Computed values

Calculations on CaTe₃ [Im-3m, no. 229] with PBEsol yield a cell volume per atom of 32 Å^3/atom.

With r2SCAN+rVV10, we obtain for Be₂MgCl₆ [P2₁/c, no. 14] a cell volume per atom of 21 Å^3/atom.

Calculations on Sc₂Te₉ [C2/m, no. 12] (nonmagnetic calculation) with r2SCAN+rVV10 yield a cell volume per atom of 32 Å^3/atom.

With r2SCAN+rVV10, we obtain for BiMnLi [P4/nmm, no. 129] a cell volume per atom of 24 Å^3/atom.

In the lab, MoB2 (P6/mmm) shows a volume of 8.27 Å³/atom (diffraction). Calculations on molybdenum diboride [Pmmn, no. 59] with r²SCAN yield a cell volume per atom of 10 Å^3/atom.

When MnO (P63mc) is measured, the volume is 13.26 Å³/atom (diffraction). With r²SCAN, we obtain for wurtzite MnO [P63mc] a cell volume per atom of 13 Å^3/atom.

With r²SCAN, we obtain for CaGeTe₂ [R-3m, no. 166] a cell volume per atom of 30 Å^3/atom.

In experiments on AlAsO4 (P3121), the volume is 13.66 Å³/atom (diffraction). Calculations on aluminum arsenate [I-4, no. 82] with r²SCAN yield a cell volume per atom of 16 Å^3/atom.

With r²SCAN, we obtain for KLi2CuF5 [Amm2] a cell volume per atom of 11 Å^3/atom.

Calculations on Co₂NaP₂ [I4/mmm, no. 139] with r²SCAN yield a cell volume per atom of 15 Å^3/atom.

With HSE06, we obtain for HfRa₂O₄ [I4/mmm, no. 139] a cell volume per atom of 18 Å^3/atom.

Calculations on ZrAg₂Br₆ [P-31c, no. 163] with r2SCAN+rVV10 yield a cell volume per atom of 28 Å^3/atom.

With r²SCAN, we obtain for Th₃SiC [Cmcm, no. 63] a cell volume per atom of 24 Å^3/atom.

With r²SCAN, we obtain for Bi₂MgYb [P4/nmm, no. 129] a cell volume per atom of 29 Å^3/atom.

With PBEsol, we obtain for NiMgN [P-6m2, no. 187] a cell volume per atom of 14 Å^3/atom.

When Ba2Mg(BO3)2 (R-3m) is measured, the volume is 12.38 Å³/atom (diffraction). With r²SCAN, we obtain for Ba2Mg(BO3)2 [R-3m] a cell volume per atom of 12 Å^3/atom.

Calculations on ThCoAl [C2/m] with r²SCAN yield a cell volume per atom of 20 Å^3/atom.

With r²SCAN, we obtain for AuPd₂ [Pnma, no. 62] a cell volume per atom of 16 Å^3/atom.

With r²SCAN, we obtain for Sc₂N [P-3m1, no. 164] a cell volume per atom of 16 Å^3/atom.

With PBEsol, we obtain for CaSrRa₂ [F-43m, no. 216] a cell volume per atom of 54 Å^3/atom.

With r2SCAN+rVV10, we obtain for Ga₂Y₂I [P6₃/mmc, no. 194] a cell volume per atom of 24 Å^3/atom.

Calculations on Zn₉Mo [R-3m, no. 166] with r²SCAN yield a cell volume per atom of 14 Å^3/atom.

With r²SCAN, we obtain for Na3LuSb2F12 [Pc] a cell volume per atom of 13 Å^3/atom.

With r²SCAN, we obtain for Pd₅Ti₃ [P4/mmm, no. 123] a cell volume per atom of 15 Å^3/atom.